PBEsol, at 300 K with vibrations, on the crystal relaxed again in that predicts that orthorhombic CaZrO3 has a cell volume per atom of 12.9 Å^3/atom. As measured, CaZrO3 (Pnma) has a volume of 12.87 Å³/atom (diffraction).

rVV10 gives LiCrGe2O6 (P21/c) a calculated band gap Eg of 1.58 eV.

DFT-HSE06 gives hexagonal perovskite Ba5Ta4O15 a high-frequency dielectric constant of 4.17.

vdW-DF3-opt2 gives rock-salt CrN (Fm-3m) (remark: without LO-TO splitting) a highest-frequency Γ mode without LO–TO splitting of 547 1/cm. Experiment gives CrN (Fm-3m) a highest zone-centre phonon of 403 cm⁻¹ (film, 300 K, far-infrared ellipsometry).